Relaxed structures from a DFT study of Pb on Al's site in Y3Al5O12 (Ia-3d)

They can include metastable forms and reference structures, such as a clean host or a free molecule. Learned potentials proposed many of the starting structures, and made any amorphous part.

A periodic cell (Al19O48PbY12, charge +1), relaxed in r2SCAN with forces of up to 0.26 eV/Å left:
80
Lattice="6.0052 6.0052 -6.0052 6.0052 6.0052 6.0052 6.0052 -6.0052 -6.0052" pbc="T T T"
O 11.646 0.717 -10.06
Al 10.489 -0.002 -8.923
O 13.241 2.413 -8.628
O 9.351 1.217 -8.371
Al 12.006 2.992 -7.511
O 8.403 3.397 -7.213
O 7.781 -0.388 -6.615
O 6.724 -4.054 -6.375
O 11.404 1.776 -6.394
O 12.605 4.207 -6.374
Al 8.998 -1.503 -6.012
Y 8.987 1.5 -6.021
Al 9.095 4.482 -6.009
Y 14.913 4.473 -6.041
O 6.631 1.755 -5.644
O 10.214 -0.366 -5.413
O 13.766 6.368 -5.382
O 7.957 5.638 -5.29
O 8.419 -2.619 -4.778
O 14.409 2.631 -4.789
O 9.648 3.342 -4.791
Y 6.042 -2.9 -4.475
Al 6.008 2.915 -4.481
Y 12.001 2.985 -4.502
O 12.375 0.626 -4.252
O 6.374 -0.592 -4.208
O 11.622 5.397 -4.232
O 8.637 1.218 -3.611
O 15.409 4.8 -3.61
O 9.392 7.235 -3.596
O 7.213 3.608 -3.399
O 13.23 8.402 -3.378
O 4.789 2.362 -3.343
Y 10.479 -0.034 -3.104
Al 3.005 -3.003 -3.005
Y 4.502 0.012 -2.985
Al 7.511 0.007 -2.993
Al 3.004 3.003 -3.003
Al 9.01 3.003 -3.004
Al 10.507 6 -3.015
Y 13.51 5.994 -3.023
Y 7.545 6.041 -2.901
O 13.23 3.643 -2.663
O 4.791 -2.397 -2.632
O 10.806 2.396 -2.609
O 8.627 -1.228 -2.412
O 2.609 1.206 -2.397
O 9.382 4.788 -2.398
O 6.394 0.608 -1.777
O 5.646 5.38 -1.757
O 11.643 6.598 -1.799
Y 6.018 3.023 -1.503
Al 12.01 3.089 -1.526
Y 11.979 8.906 -1.539
O 8.369 2.663 -1.219
O 3.61 3.376 -1.218
O 9.601 8.627 -1.229
O 10.056 0.367 -0.72
O 4.251 -0.363 -0.628
O 7.805 6.374 -0.594
O 11.386 4.249 -0.363
Al 6.005 0 -0.002
Y 3.107 1.533 0.034
Al 8.922 1.524 0
Y 9.031 4.505 0.01
Al 6.007 6.005 -0.002
Al 12.011 6.004 -0.002
Al 9.021 7.511 0.005
O 5.414 1.8 0.365
O 6.616 4.23 0.386
O 11.294 10.053 0.365
O 10.237 6.394 0.608
O 9.615 2.608 1.204
Al 6.013 3.014 1.503
O 8.67 4.787 2.36
O 4.778 3.596 2.618
Al 7.532 6.007 2.913
Al 3.005 3.003 3.002
O 6.374 5.287 4.047
Pb 6.001 6 5.997

A periodic cell (Al19O48PbY12, charge -1), relaxed in r2SCAN with forces of up to 0.13 eV/Å left:
80
Lattice="6.0052 6.0052 -6.0052 6.0052 6.0052 6.0052 6.0052 -6.0052 -6.0052" pbc="T T T"
O 11.638 0.887 -9.847
Al 10.49 0.035 -8.87
O 13.264 2.452 -8.612
O 9.305 1.222 -8.328
Al 12.004 2.993 -7.523
O 8.438 3.415 -7.191
O 7.773 -0.416 -6.615
O 6.892 -3.842 -6.383
O 11.405 1.767 -6.42
O 12.598 4.204 -6.373
Y 14.943 4.492 -6.072
Al 9 -1.517 -6.013
Al 6.007 0 -6.007
Y 8.98 1.492 -6.007
Al 9.149 4.482 -5.973
O 6.674 1.728 -5.642
O 10.212 -0.368 -5.421
O 13.739 6.37 -5.339
O 8.172 5.631 -5.122
O 8.457 -2.606 -4.755
O 14.409 2.64 -4.787
O 9.691 3.299 -4.785
Y 6.07 -2.929 -4.494
Al 5.972 2.863 -4.484
Y 12.011 2.971 -4.511
O 12.378 0.667 -4.278
O 6.373 -0.584 -4.206
O 11.597 5.399 -4.241
O 8.644 1.221 -3.61
O 15.427 4.822 -3.577
O 9.405 7.257 -3.558
O 7.19 3.573 -3.416
O 13.232 8.402 -3.37
O 4.785 2.321 -3.299
Y 10.496 -0.064 -3.079
Al 3.004 -3.003 -3.005
Y 4.506 -0.001 -2.977
Al 7.524 0.006 -2.996
Al 3.005 3.004 -3.004
Al 9.008 3.003 -3.004
Al 10.495 5.999 -3.014
Y 13.508 6.008 -3.031
Y 7.522 6.069 -2.928
O 13.234 3.686 -2.71
O 4.786 -2.397 -2.64
O 10.827 2.431 -2.592
O 8.613 -1.253 -2.452
O 2.591 1.187 -2.432
O 9.375 4.784 -2.399
O 6.421 0.605 -1.769
O 11.644 6.59 -1.803
O 5.641 5.337 -1.729
Y 6.006 3.034 -1.494
Al 12.046 3.142 -1.525
Y 11.949 8.935 -1.518
O 9.561 8.612 -1.254
O 8.328 2.706 -1.224
O 3.609 3.368 -1.223
O 9.85 0.375 -0.886
O 4.279 -0.365 -0.669
O 7.807 6.376 -0.587
O 11.343 4.278 -0.368
Pb 0.003 0.001 0
Al 6.007 0 -0.002
Al 8.869 1.522 -0.036
Y 9.036 4.514 -0.003
Al 6.007 6.005 -0.001
Al 9.02 7.523 0.005
Y 3.078 1.517 0.061
O 5.42 1.8 0.366
O 6.615 4.238 0.414
O 11.128 9.847 0.373
O 10.246 6.421 0.605
O 9.579 2.591 1.182
Al 6.012 3.011 1.514
O 8.713 4.781 2.318
O 4.755 3.555 2.605
Al 7.532 5.971 2.862
Al 3.004 3.002 3
O 6.382 5.123 3.84

A periodic cell (Al19O48PbY12, atomic moments summing to 0.9 μB), relaxed in r2SCAN:
80
Lattice="6.0052 6.0052 -6.0052 6.0052 6.0052 6.0052 6.0052 -6.0052 -6.0052" pbc="T T T"
O 11.639 0.808 -9.952
Al 10.485 0.016 -8.898
O 13.254 2.43 -8.618
O 9.324 1.221 -8.352
Al 12.003 2.993 -7.519
O 8.418 3.406 -7.205
O 7.774 -0.403 -6.618
O 6.813 -3.944 -6.379
O 11.401 1.769 -6.413
O 12.598 4.205 -6.378
Y 14.923 4.477 -6.062
Al 8.998 -1.509 -6.017
Y 8.983 1.498 -6.016
Al 9.121 4.481 -5.993
O 6.653 1.742 -5.646
O 10.211 -0.368 -5.421
O 13.753 6.368 -5.361
O 8.067 5.635 -5.201
O 8.436 -2.608 -4.767
O 14.407 2.632 -4.788
O 9.667 3.321 -4.788
Y 6.054 -2.915 -4.481
Al 5.989 2.889 -4.485
Y 12.002 2.978 -4.513
O 12.374 0.648 -4.267
O 6.376 -0.588 -4.211
O 11.607 5.397 -4.242
O 8.639 1.22 -3.613
O 15.417 4.81 -3.596
O 9.402 7.248 -3.578
O 7.2 3.593 -3.41
O 13.23 8.402 -3.378
O 4.784 2.343 -3.324
Y 10.484 -0.05 -3.093
Y 4.508 0.008 -2.981
Al 7.515 0.009 -2.996
Al 9.007 3.003 -3.007
Al 15.013 3.004 -3.007
Al 10.502 5.998 -3.017
Y 13.507 5.998 -3.031
Y 7.531 6.055 -2.919
O 13.23 3.663 -2.689
O 4.785 -2.397 -2.636
O 10.815 2.414 -2.604
O 8.614 -1.243 -2.437
O 2.598 1.196 -2.417
O 9.378 4.786 -2.401
O 6.409 0.609 -1.773
O 11.641 6.593 -1.803
O 5.641 5.359 -1.746
Y 6.012 3.028 -1.502
Al 12.026 3.116 -1.528
Y 11.961 8.921 -1.53
O 8.348 2.685 -1.224
O 3.607 3.373 -1.224
O 9.579 8.612 -1.248
O 9.948 0.369 -0.813
O 4.263 -0.364 -0.651
O 7.803 6.374 -0.592
O 11.363 4.264 -0.367
Al 6.006 0 -0.005
Y 3.091 1.527 0.045
Al 8.894 1.523 -0.02
Y 9.031 4.508 0.004
Al 6.005 6.005 -0.003
Al 12.01 6.006 -0.004
Al 9.018 7.515 0.004
O 5.417 1.798 0.364
O 6.614 4.236 0.398
O 11.201 9.947 0.366
O 10.241 6.408 0.605
O 9.597 2.598 1.191
Al 6.013 3.013 1.503
O 8.69 4.785 2.339
O 4.763 3.573 2.604
Al 7.528 5.99 2.886
Al 3.003 3.003 2.998
Al 9.007 3.003 2.998
O 6.375 5.196 3.939
Pb 6.007 6.002 6.001

A periodic cell (Al19O48PbY12, charge +1), relaxed in r2SCAN:
80
Lattice="6.0052 6.0052 -6.0052 6.0052 6.0052 6.0052 6.0052 -6.0052 -6.0052" pbc="T T T"
O 11.618 0.606 -10.232
Al 10.51 0 -9.009
O 13.187 2.419 -8.654
O 9.402 1.224 -8.404
Al 11.983 3.007 -7.517
O 8.417 3.371 -7.215
O 7.833 -0.355 -6.592
O 6.597 -4.211 -6.374
O 11.39 1.79 -6.378
O 12.642 4.206 -6.414
Al 9.035 -1.492 -6.002
Al 12.001 -0.002 -6.002
Y 9.019 1.511 -5.986
Al 9.002 4.511 -6
Y 15.023 4.494 -6.026
Al 6.054 0.005 -5.94
O 6.637 1.799 -5.598
O 10.24 -0.364 -5.382
O 7.771 5.626 -5.405
O 13.838 6.36 -5.421
O 8.378 -2.593 -4.802
O 14.422 2.634 -4.798
O 9.606 3.42 -4.747
Y 5.996 -2.983 -4.514
Y 12.063 2.94 -4.523
Al 5.978 2.998 -4.496
O 11.855 5.276 -4.319
O 6.371 -0.612 -4.204
O 12.387 0.601 -4.218
O 9.165 7.318 -3.73
O 8.643 1.2 -3.616
O 15.407 4.781 -3.609
O 4.774 2.378 -3.367
O 7.181 3.586 -3.357
O 13.248 8.406 -3.382
Al 3.013 -2.999 -3.002
Al 8.96 -2.937 -3.008
Y 4.497 0 -3.003
Al 7.507 0 -3.003
Y 10.517 0 -3.004
Al 8.96 2.937 -2.999
Al 3.013 2.999 -3.005
Y 7.395 6.005 -3.003
Pb 10.51 6.005 -3.004
Y 13.626 6.005 -3.003
O 4.773 -2.378 -2.64
O 10.793 2.424 -2.645
O 13.248 3.604 -2.625
O 8.643 -1.2 -2.391
O 2.627 1.214 -2.402
O 9.165 4.692 -2.276
O 6.371 0.612 -1.803
O 5.613 5.399 -1.78
O 11.854 6.734 -1.688
Y 5.995 2.982 -1.492
Al 12.017 3.008 -1.509
Y 12.063 9.069 -1.485
O 9.605 8.59 -1.26
O 8.378 2.594 -1.205
O 3.624 3.374 -1.213
O 4.221 -0.36 -0.58
O 10.24 0.363 -0.625
O 7.771 6.383 -0.602
O 11.414 4.262 -0.418
Al 6.054 -0.005 -0.067
Y 2.95 1.519 -0.061
Al 12.001 0.002 -0.005
Al 9.036 1.492 -0.005
Al 9.002 7.499 -0.007
Y 8.956 4.487 0.06
O 5.408 1.743 0.418
O 6.597 4.211 0.367
O 11.39 10.22 0.37
O 10.226 6.365 0.579
O 9.629 2.632 1.211
Al 6.012 2.997 1.508
O 8.632 4.791 2.4
O 4.788 3.581 2.643
Al 7.507 6.005 3.002
O 6.381 5.404 4.216

A periodic cell (Al19O48PbY12, charge -1), relaxed in r2SCAN with forces of up to 0.24 eV/Å left:
80
Lattice="6.0052 6.0052 -6.0052 6.0052 6.0052 6.0052 6.0052 -6.0052 -6.0052" pbc="T T T"
O 11.615 0.577 -10.243
Al 10.515 -0.007 -9.004
O 13.146 2.424 -8.649
O 9.417 1.233 -8.423
Al 11.956 2.994 -7.522
O 8.434 3.36 -7.213
O 7.888 -0.373 -6.565
O 12.685 4.184 -6.492
O 6.593 -4.217 -6.366
O 11.364 1.806 -6.359
Al 9.079 -1.494 -5.996
Al 6.1 0.033 -5.956
Al 12.01 0.01 -5.993
Y 9.001 1.5 -5.977
Al 9.008 4.497 -5.985
Y 15.016 4.486 -6.029
O 6.679 1.805 -5.508
O 10.267 -0.359 -5.361
O 7.753 5.59 -5.434
O 13.893 6.351 -5.429
O 8.346 -2.525 -4.81
O 14.436 2.635 -4.791
O 9.583 3.405 -4.725
Y 6.018 -2.977 -4.518
Al 5.94 2.991 -4.486
Y 12.065 2.987 -4.515
O 12.035 5.181 -4.384
O 6.366 -0.606 -4.198
O 12.389 0.603 -4.202
O 9.003 7.376 -3.825
O 8.657 1.189 -3.597
O 15.423 4.758 -3.58
O 4.755 2.353 -3.352
O 7.129 3.556 -3.366
O 13.279 8.441 -3.42
Al 3.017 -3.001 -3.014
Al 8.936 -2.968 -3.037
Y 4.493 -0.004 -3.001
Al 7.512 -0.009 -3
Y 10.526 -0.007 -3
Al 8.918 2.944 -2.958
Al 3.014 2.985 -2.984
Y 7.44 5.999 -3.001
Pb 10.515 5.969 -2.962
Y 13.592 6.002 -3.007
O 4.763 -2.372 -2.649
O 10.783 2.436 -2.621
O 13.274 3.561 -2.59
O 8.656 -1.208 -2.4
O 2.63 1.2 -2.393
O 8.939 4.6 -2.155
O 6.364 0.583 -1.802
O 5.612 5.418 -1.762
O 12.071 6.84 -1.616
Y 6.019 2.972 -1.49
Al 12.018 3.012 -1.498
Y 12.077 9.021 -1.484
O 9.59 8.589 -1.272
O 8.332 2.486 -1.182
O 3.658 3.352 -1.187
O 4.233 -0.384 -0.563
O 10.267 0.345 -0.636
O 7.751 6.417 -0.557
O 11.442 4.273 -0.409
Al 6.091 -0.044 -0.044
Y 2.96 1.511 -0.013
Al 9.076 1.473 0.006
Y 8.952 4.478 0.023
Al 9.011 7.502 -0.009
Al 12.01 11.991 -0.006
O 5.437 1.724 0.408
O 6.593 4.209 0.366
O 11.365 10.193 0.358
O 10.242 6.373 0.563
O 9.666 2.639 1.194
Al 6.013 2.982 1.5
O 8.637 4.794 2.403
O 4.787 3.561 2.631
Al 7.511 6.001 3.006
O 6.386 5.396 4.212

A periodic cell (Al19O48PbY12, atomic moments summing to 0.9 μB), relaxed in r2SCAN:
80
Lattice="6.0052 6.0052 -6.0052 6.0052 6.0052 6.0052 6.0052 -6.0052 -6.0052" pbc="T T T"
O 11.618 0.595 -10.242
Al 10.514 0.003 -9.01
O 13.168 2.43 -8.65
O 9.407 1.233 -8.417
Al 11.968 3.007 -7.521
O 8.422 3.371 -7.221
O 7.859 -0.358 -6.582
O 12.668 4.202 -6.459
O 6.598 -4.213 -6.374
O 11.38 1.802 -6.371
Al 9.058 -1.488 -6.005
Al 12.007 0.01 -6.001
Y 9.014 1.514 -5.986
Al 9.008 4.507 -6
Y 15.019 4.493 -6.03
Al 6.073 0.019 -5.95
O 6.667 1.807 -5.554
O 10.255 -0.358 -5.376
O 7.762 5.606 -5.425
O 13.863 6.365 -5.43
O 8.358 -2.548 -4.809
O 14.429 2.637 -4.796
O 9.599 3.414 -4.745
Y 6.007 -2.979 -4.515
Al 5.963 3.002 -4.495
Y 12.066 2.969 -4.523
O 11.942 5.227 -4.363
O 6.371 -0.603 -4.203
O 12.392 0.606 -4.216
O 9.076 7.362 -3.785
O 8.652 1.2 -3.609
O 15.415 4.776 -3.598
O 4.767 2.373 -3.365
O 7.161 3.581 -3.363
O 13.264 8.427 -3.406
Al 3.014 -2.995 -3.013
Al 8.949 -2.945 -3.024
Y 4.497 0.002 -3.004
Al 7.511 0.002 -3.004
Y 10.526 0.001 -3.006
Al 8.95 2.947 -2.987
Al 3.014 2.999 -2.999
Y 7.424 6.004 -3.005
Pb 10.512 6.006 -3.003
Y 13.601 6.005 -3.007
O 4.766 -2.37 -2.645
O 10.794 2.427 -2.639
O 13.263 3.589 -2.607
O 8.652 -1.197 -2.398
O 2.628 1.214 -2.403
O 9.08 4.647 -2.226
O 6.371 0.607 -1.806
O 5.612 5.414 -1.772
O 11.952 6.787 -1.646
Y 6.007 2.982 -1.493
Al 12.018 3.013 -1.506
Y 12.068 9.046 -1.489
O 9.599 8.595 -1.267
O 8.356 2.551 -1.199
O 3.641 3.367 -1.205
O 4.227 -0.365 -0.58
O 10.254 0.361 -0.633
O 7.764 6.404 -0.587
O 11.427 4.268 -0.413
Al 6.071 -0.017 -0.059
Y 2.954 1.518 -0.039
Al 9.057 1.491 -0.004
Y 8.959 4.489 0.033
Al 9.008 7.504 -0.01
O 5.421 1.741 0.409
O 6.597 4.217 0.364
O 11.379 10.211 0.359
O 10.234 6.373 0.574
O 9.647 2.641 1.2
Al 6.013 2.997 1.501
O 8.634 4.797 2.397
O 4.788 3.579 2.634
Al 7.511 6.008 3
O 6.386 5.404 4.21
Al 6.002 5.999 5.996

A periodic cell (Al39O96PbY24, charge +1), relaxed in r2SCAN:
160
Lattice="0 0 -12.0104 0 12.0104 0 12.0104 0 0" pbc="T T T"
Y 3.115 1.54 -11.968
Al 8.918 1.527 -12.003
Y 9.005 4.515 -12.004
O 5.412 1.798 -11.636
O 6.612 4.224 -11.639
O 0.627 7.759 -11.65
O 11.294 10.047 -11.645
O 7.76 0.361 -11.385
O 4.221 5.642 -11.406
O 10.229 6.388 -11.4
O 1.964 11.645 -11.293
O 9.617 2.615 -10.804
O 2.429 3.396 -10.77
O 8.401 8.637 -10.799
O 3.641 9.351 -10.794
Al 6.015 3.019 -10.501
Y 0.043 3.114 -10.471
Al 0.008 8.918 -10.483
Y 6.001 8.986 -10.501
O 0.375 5.411 -10.212
O 6.377 6.611 -10.222
O 5.623 11.399 -10.229
O 11.646 0.718 -10.047
O 3.398 1.24 -9.583
O 8.645 4.787 -9.617
O 2.631 7.226 -9.612
O 9.396 10.804 -9.616
O 7.227 2.398 -9.381
O 4.804 3.623 -9.369
O 10.795 8.371 -9.352
O 1.207 9.615 -9.395
Al 4.514 0.001 -9.002
Al 3.026 3.025 -8.986
Al 9.008 3.001 -9.007
Al 1.51 6.013 -8.991
Y 4.509 6.012 -8.998
Al 7.507 5.999 -9.009
Y 10.501 6.01 -8.986
Al 3.004 9.007 -9.009
Al 9.009 9.007 -9.008
Y 7.496 12.004 -9.005
Y 1.54 0.042 -8.896
Al 10.484 12.003 -8.918
O 1.242 2.428 -8.614
O 10.8 3.61 -8.637
O 4.791 8.404 -8.633
O 7.224 9.616 -8.644
O 9.352 1.216 -8.371
O 2.643 4.803 -8.388
O 8.633 7.219 -8.404
O 3.374 10.799 -8.401
O 5.643 0.604 -7.791
O 6.378 5.4 -7.792
O 0.372 6.611 -7.787
O 11.65 11.384 -7.759
Al 0.002 3.008 -7.498
Y 6.013 3.012 -7.502
Y 0.007 9.005 -7.495
Al 6.012 9.008 -7.507
O 3.624 2.641 -7.208
O 8.405 3.378 -7.22
O 2.395 8.643 -7.224
O 9.613 9.381 -7.227
O 1.799 0.374 -6.599
O 10.223 5.634 -6.611
O 4.22 6.377 -6.611
O 7.787 11.638 -6.611
O 11.401 1.782 -6.389
O 0.606 4.22 -6.369
O 6.611 7.791 -6.378
O 5.4 10.222 -6.376
Al 0.001 0 -6.005
Al 6.006 0 -6.006
Al 3.02 1.509 -5.997
Y 8.986 1.51 -6.011
Y 3.014 4.508 -5.999
Al 9.009 4.503 -6
Al 0.001 6.005 -6.005
Al 6.006 6.005 -6.005
Al 3.003 7.506 -6.011
Y 8.998 7.502 -6.011
Y 3.025 10.5 -6
Al 8.992 10.5 -6.014
O 6.612 1.788 -5.635
O 5.4 4.219 -5.633
O 11.406 7.79 -5.642
O 0.611 10.229 -5.622
O 4.224 0.371 -5.4
O 7.792 5.632 -5.4
O 1.789 6.376 -5.4
O 10.212 11.636 -5.412
O 2.399 2.629 -4.784
O 9.618 3.366 -4.787
O 3.607 8.632 -4.791
O 8.388 9.368 -4.803
Al 6 3.002 -4.504
Y 12.005 3.006 -4.515
Al -0.001 9.002 -4.513
Y 5.999 8.997 -4.509
O 0.361 0.626 -4.251
O 11.64 5.399 -4.224
O 5.634 6.61 -4.22
O 6.369 11.405 -4.22
O 8.638 1.211 -3.61
O 3.378 4.791 -3.607
O 9.369 7.207 -3.623
O 2.66 10.794 -3.64
O 4.787 2.394 -3.367
O 7.22 3.606 -3.378
O 1.212 8.4 -3.374
O 10.771 9.582 -3.396
Al 1.528 0.007 -3.093
Y 10.471 11.968 -3.114
Y 4.516 0.007 -3.006
Al 3.002 3.003 -3.003
Al 9.007 3.003 -3.002
Y 1.511 5.999 -3.025
Al 4.505 6.011 -3.003
Y 7.503 5.998 -3.014
Al 10.501 5.997 -3.02
Al 3.004 9.008 -3.004
Al 8.986 8.985 -3.025
Al 7.498 12.009 -3.009
O 1.217 3.64 -2.659
O 10.805 2.394 -2.615
O 7.208 8.387 -2.642
O 4.785 9.612 -2.63
O 2.616 1.206 -2.394
O 9.381 4.784 -2.398
O 3.367 7.223 -2.394
O 8.615 10.77 -2.428
O 0.366 11.292 -1.963
O 6.389 0.61 -1.782
O 5.635 5.399 -1.789
O 11.637 6.599 -1.799
Y 6.011 3.024 -1.51
Al 12.004 3.093 -1.528
Y 11.969 8.896 -1.54
Al 5.998 8.991 -1.51
O 8.371 2.659 -1.216
O 3.61 3.373 -1.212
O 9.583 8.614 -1.241
O 2.395 9.395 -1.207
O 10.048 0.365 -0.718
O 1.783 5.622 -0.611
O 7.791 6.368 -0.605
O 4.252 11.649 -0.626
O 0.718 1.963 -0.366
O 11.385 4.252 -0.362
O 5.4 7.786 -0.372
O 6.6 10.211 -0.375
Pb 0.001 0 0
Al 6.006 0 0
Al 3.009 4.513 0.001
Al 0.001 6.005 0
Al 6.006 6.005 0
Y 3.007 7.495 -0.006
Al 9.002 7.497 -0.001
Al 3.094 10.483 -0.008
Y 8.897 10.47 -0.043

A periodic cell (Al39O96PbY24, charge -1), relaxed in r2SCAN:
160
Lattice="0 0 -12.0104 0 12.0104 0 12.0104 0 0" pbc="T T T"
Y 9.015 4.509 -12.001
Al 8.995 7.508 -12.006
Al 3.138 10.496 -11.977
Y 3.085 1.527 -11.925
O 11.116 9.842 -11.654
O 5.41 1.804 -11.626
O 6.594 4.229 -11.634
O 0.667 7.731 -11.65
O 4.22 5.651 -11.419
O 10.231 6.413 -11.389
O 7.73 0.361 -11.343
O 2.168 11.654 -11.117
O 9.576 2.596 -10.823
O 8.391 8.64 -10.788
O 3.676 9.311 -10.789
O 2.503 3.432 -10.719
Al 6.01 3.025 -10.494
Y 0.085 3.086 -10.484
Al 11.977 8.873 -10.496
Y 6.01 8.985 -10.507
O 0.384 5.41 -10.207
O 6.375 6.612 -10.219
O 5.598 11.388 -10.231
O 11.655 0.894 -9.842
O 8.64 4.788 -9.619
O 2.638 7.22 -9.606
O 9.415 10.824 -9.577
O 3.433 1.292 -9.508
O 7.22 2.404 -9.373
O 1.187 9.577 -9.415
O 4.831 3.658 -9.346
O 10.788 8.335 -9.311
Al 9.01 2.994 -9.017
Al 3.054 3.054 -8.956
Al 1.517 6.01 -8.986
Y 4.51 6.024 -8.996
Al 7.506 5.999 -9.009
Y 10.507 6.001 -8.984
Al 2.994 9.01 -9.017
Al 9.017 9.017 -9.01
Al 4.502 12.006 -8.995
Y 7.501 12.001 -9.016
Al 10.496 0.034 -8.873
Y 1.527 0.085 -8.925
O 1.292 2.503 -8.578
O 10.787 3.62 -8.64
O 4.794 8.402 -8.625
O 7.223 9.619 -8.64
O 2.665 4.831 -8.352
O 8.625 7.216 -8.401
O 3.369 10.788 -8.391
O 9.311 1.222 -8.334
O 5.652 0.591 -7.79
O 6.382 5.406 -7.786
O 0.377 6.595 -7.781
O 11.65 11.344 -7.731
Y 6.024 3.014 -7.5
Al 12.006 3.015 -7.508
Y 0.009 9.016 -7.501
Al 6.012 9.01 -7.506
O 3.658 2.665 -7.18
O 8.401 3.386 -7.216
O 2.391 8.64 -7.222
O 9.606 9.373 -7.22
O 1.804 0.384 -6.6
O 10.219 5.635 -6.611
O 4.224 6.382 -6.604
O 7.781 11.633 -6.595
O 11.389 1.779 -6.412
O 0.591 4.22 -6.359
O 6.604 7.786 -6.382
O 5.398 10.219 -6.375
Al 0 0 -6.005
Al 6.005 0 -6.005
Al 3.025 1.517 -6
Y 8.985 1.504 -6.001
Y 3.014 4.51 -5.987
Al 9.009 4.504 -5.998
Al 0 6.005 -6.005
Al 6.005 6.005 -6.005
Al 3.001 7.506 -6.012
Y 8.996 7.5 -6.024
Y 3.026 10.507 -6.01
Al 8.985 10.494 -6.01
O 11.419 7.79 -5.651
O 6.612 1.791 -5.635
O 5.406 4.224 -5.628
O 0.622 10.231 -5.598
O 4.229 0.377 -5.416
O 7.786 5.628 -5.406
O 1.791 6.375 -5.399
O 10.206 11.627 -5.41
O 2.404 2.637 -4.79
O 9.619 3.371 -4.788
O 3.609 8.625 -4.794
O 8.352 9.346 -4.831
Al 5.998 3.001 -4.504
Y 12.001 2.995 -4.509
Al 0.004 8.995 -4.502
Y 5.986 8.997 -4.51
O 0.36 0.667 -4.279
O 11.633 5.416 -4.229
O 5.629 6.604 -4.224
O 6.359 11.419 -4.22
O 9.345 7.18 -3.658
O 2.699 10.788 -3.676
O 8.641 1.222 -3.62
O 3.385 4.795 -3.61
O 4.787 2.391 -3.371
O 7.216 3.609 -3.386
O 1.222 8.391 -3.37
O 10.718 9.508 -3.433
Al 8.955 8.956 -3.054
Y 10.483 11.925 -3.086
Al 1.515 11.977 -3.138
Y 4.509 0.01 -2.995
Al 7.508 0.004 -3.016
Al 2.994 2.994 -3
Al 9.016 3 -2.994
Y 1.504 6.01 -3.026
Al 4.504 6.012 -3.001
Y 7.5 5.986 -3.014
Al 10.493 6 -3.025
Al 3 9.016 -2.994
O 1.222 3.676 -2.7
O 7.179 8.352 -2.665
O 10.823 2.433 -2.596
O 4.79 9.606 -2.637
O 8.577 10.719 -2.503
O 2.596 1.187 -2.433
O 9.372 4.79 -2.405
O 3.37 7.222 -2.391
O 0.356 11.117 -2.168
O 6.412 0.622 -1.78
O 5.635 5.398 -1.791
O 11.626 6.6 -1.804
Y 6.001 3.025 -1.504
Al 0.033 3.138 -1.515
Y 11.925 8.925 -1.527
Al 6 8.986 -1.517
O 9.507 8.578 -1.292
O 8.334 2.699 -1.222
O 3.62 3.37 -1.223
O 2.433 9.414 -1.187
O 9.842 0.356 -0.894
O 4.28 11.65 -0.667
O 1.779 5.598 -0.622
O 7.79 6.36 -0.591
O 0.894 2.168 -0.356
O 11.343 4.28 -0.361
O 5.416 7.781 -0.377
O 6.6 10.207 -0.384
Y 8.924 10.484 -0.085
Pb 0.001 0 0
Al 6.005 0 0
Al 8.872 1.514 -0.033
Al 3.015 4.502 -0.004
Al 0 6.005 0
Al 6.005 6.005 0
Y 2.995 7.501 -0.009
